With DFT (r2SCAN), we obtain for SrAl4 (I4/mmm) a computed Eg of 0.00 eV.

Calculations on monoclinic lithium metastannate (No. 12) with hybrid DFT (HSE06) yield a computed Eg of 5.10 eV.

With hybrid DFT (HSE06), we obtain for monoclinic Mg2CuI2Br3 (No. 11) a computed Eg of 3.35 eV.

With DFT (r2SCAN), we obtain for cubic Ta4C3 (No. 221) a computed Eg of 0.00 eV.

Calculations on cubic Y2PbO4 (No. 227) with DFT (r2SCAN) yield a computed Eg of 3.46 eV.

Calculations on tetragonal Ca5Sb2O2 (No. 139) with hybrid DFT (HSE06) yield a computed Eg of 1.14 eV.

Calculations on Th2Sn2N2S3 (R-3m) with hybrid DFT (HSE06) yield a computed Eg of 1.24 eV.

With r²SCAN+rVV10, we obtain for monoclinic molybdic oxide (No. 9) a computed Eg of 2.77 eV. In experiments on MoO3 (orthorhombic alpha-MoO3, Pnma), the band gap is 3.2 eV.